DFT results

Crystal, Symmetry, System, Theory, Volume [Å³/atom], experiment
ordered Zr0.5Ti0.5O2, F-43m, -, MACE-MPA-0 (machine-learned potential), 28, -
InBNAs, Cm, -, PBE+D3(BJ), 17, -
PbBeS2, I4/mcm, -, r²SCAN+rVV10, 19, -
CsLaMoO5, P4/nmm, under 6 GPa, GGA-PBE, 17, -
Al2AsBi, R3m, -, r²SCAN, 27, -
AlNbMo2, Fm-3m, -, r²SCAN, 16, -
alpha-quartz silicon(IV) oxide, P3221, +0.5% (0001) biaxial strain, Vashishta (force field), 13, "unstrained SiO2 (P3221): volume 12.56 Å³/atom (298 K, diffraction)"
HfTaCSi, R3m, -1.2% (0001) biaxial strain, PET-MAD-S 1.6 (machine-learned potential), 14, -